DFT results

Cr3 Si1 (Fm-3m) by PBEsol -> volume 11 Å³ per atom [experiment: Cr3 Si1 (Pm-3n): volume = 11.81 Å³/atom (diffraction)]
C1 N1 Ti2 (Pmm2), +1.6% uniaxial strain along [010] by PET-OMat-S (machine-learned potential) -> volume 10 Å³ per atom
NbGe2 (I4/mmm) by PBEsol -> volume 16 Å³ per atom
ordered In0.75Ga0.25N (Pm) by r2SCAN -> volume 15 Å³ per atom
Ba1 Hf1 O6 Sr1 Zr1 (F-43m) by PBEsol -> volume 14 Å³ per atom
ordered Mg0.5Zn0.5O (R-3m) by PET-OMAD-S (machine-learned potential) -> volume 10 Å³ per atom
L12 TiPt3 (Pm-3m), +2.4% biaxial strain in the (001) plane by MACE-MPA-0 (machine-learned potential) -> volume 16 Å³ per atom [experiment: unstrained TiPt3 (Pm-3m): volume = 14.80 Å³/atom (diffraction)]
Fe1 O4 V1 Y1 (P21/m) by PBE+U -> volume 13 Å³ per atom